{"formula": "3R-copper indium oxide", "measured": "a = 3.292, c = 17.388 Å (delafossite)", "xc": "HSE06+D3", "lattice constant a [angstrom]": 3.273, "lattice constant c [angstrom]": 17.288}
{"formula": "Cr", "sg": "Im-3m", "measured": "bulk modulus = 160 GPa (298 K)", "xc": "GGA-PBE", "bulk modulus B0 [GPa]": 186}
{"formula": "face-centered cubic strontium", "measured": "a = 6.087 Å (fcc, 298 K)", "xc": "GGA-PBE", "lattice constant a [angstrom]": 6.027}
{"formula": "CsO6Os2", "sg": "Fd-3m", "xc": "revPBE", "heat of formation [eV atom⁻¹]": -1.09}
{"formula": "chalcopyrite silver gallium sulfide", "measured": "static permittivity = 8.37 (chalcopyrite)", "xc": "HSE", "static εr": 8.6}
{"formula": "hexagonal AlCe3", "measured": "volume = 29.27 Å³/atom (diffraction)", "xc": "AM05", "volume [Å³/atom]": 24.6}
{"formula": "Ag2KPS4", "sg": "I-42m", "measured": "a = 6.647, c = 8.169 Å (diffraction)", "xc": "revPBE", "lattice constant a [angstrom]": 6.680, "lattice constant c [angstrom]": 8.834}
{"formula": "Heusler Co2MnSi", "measured": "a = 5.656 Å (L21 full Heusler)", "xc": "GGA-PBE", "lattice constant a [angstrom]": 5.628}
{"formula": "copper nitride", "sg": "Pm-3m", "measured": "Cu3N (cubic anti-ReO3, Pm-3m): highest zone-centre phonon = 629.1 cm⁻¹ (film, FTIR reflectivity and transmissivity)", "xc": "DFT-LDA", "remark": "without LO-TO splitting", "ω_max(Γ) [cm-1]": 703}
{"formula": "Ba2GaTe5Y", "sg": "Cmc21", "case": "structure from r2SCAN with the rVV10 vdW correction", "measured": "band gap = 1.08 eV (powder, diffuse reflectance)", "xc": "HSE06 with spin-orbit coupling", "calculated Eg (direct) [eV]": 0.82}
{"formula": "alpha-Sn", "sg": "Fd-3m", "measured": "a = 6.489 Å (α, diamond, below 13 C)", "xc": "vdW-DF-cx", "lattice constant a [angstrom]": 6.551}
{"formula": "potassium chloride", "measured": "Debye temperature = 227 K (298 K, calorimetric, room temperature fit)", "xc": "B3LYP", "Debye characteristic temperature [K]": 233}